PET-OMat-S (machine-learned potential) run on PdAg₂Sn in Fm3̄m (remark: without LO-TO splitting) finished: highest zone-center phonon frequency = 141 cm-1
GGA-PBE run on wurtzite ZnSe (remark: doubtful) finished: mean electronic relative permittivity = 7.208, long-wavelength refractive index (mean over directions) = 2.685; vs experiment: ZnSe (F-43m): electronic permittivity = 5.7, refractive index = 2.4462 (polycrystal, at 2000 nm, 293 K)
LDA run on Co₂NiSi₆ in I4/mmm, +2% uniaxial deformation along [100], cell otherwise fixed finished: density of states within about 0.2 eV of the Fermi level = 0.241 states/eV per atom, energy relative to the unstrained cell = 4.942 meV/atom, uniaxial stress, positive in tension = 6.135 GPa
LAK run on hexagonal Laves phase ZrOs₂, ε_biax = -2.4% in the (0001) plane finished: density of states within about 0.4 eV of the Fermi level = 0.754 states/eV per atom
TPSS run on Sn₅Ge in Cm finished: theoretical band gap = 0.00 eV
PW91 run on CoVS₄ in Cmmm finished: volume = 16.5 Å³/atom
LDA run on δ2-MoN, uniaxial [11̄00] strain of -1% finished: density of states within about 0.2 eV of the Fermi level = 0.454 states/eV per atom, mean Fermi velocity = 7.108 10⁵ m/s, energy relative to the unstrained cell = 1.618 meV/atom, uniaxial stress, positive in tension = -5.244 GPa
rev-vdW-DF2 run on GeHf₂N₄ in R3m finished: formation energy = -1.27 eV/atom
WC run on ReTiS₂Se₂ in P3m1, P = 1.5 GPa finished: density of states within about 0.2 eV of the Fermi level = 0.760 states/eV per atom
GGA-PBEsol run on H₂MnFeO₄ in Pmc2₁, P = 2 GPa finished: density of states within about 0.4 eV of the Fermi level = 0.411 states/eV per atom, spin polarisation near the Fermi level = -39.99 %, largest spin moment on one atom = 3.444 μB
SevenNet-0 (machine-learned potential) run on Ni4In7Sb in R3m finished: lowest optical phonon at the zone centre (negative if imaginary) = 35.43 cm⁻¹
LAK run on LaTaO₄ in Cmmm finished: theoretical smallest direct gap = 3.229 eV
PET-MAD-S 1.6 (machine-learned potential) run on KLuF₄ in R3̄m finished: elastic constant C44 = 31.44 GPa, Poisson's ratio (Hill average) = 0.280, longitudinal speed of sound in a polycrystal = 4.372 km/s, transverse speed of sound in a polycrystal = 2.419 km/s, elastic Debye temperature = 323.4 K
r²SCAN+D3(BJ) run on In₂Ga₆Te₃Se₅ in P3m1, P = 0.5 GPa finished: lattice constant a = 3.931 Å, lattice constant c = 32.79 Å, density = 5.394 g/cm³, mean distance to the nearest neighbour = 2.526 Å, shortest distance from Se to its first shell of neighbours = 2.508 Å, longest distance from Se to its first shell of neighbours = 2.623 Å
GGA-PBEsol run on CoRh in Cmcm (remark: not the ground state) finished: formation energy = 0.08 eV/atom
GGA-PBEsol run on MnNiB2P2 in Pm, +2.4% biaxial strain in the (010) plane finished: volume = 10.8 Å³/atom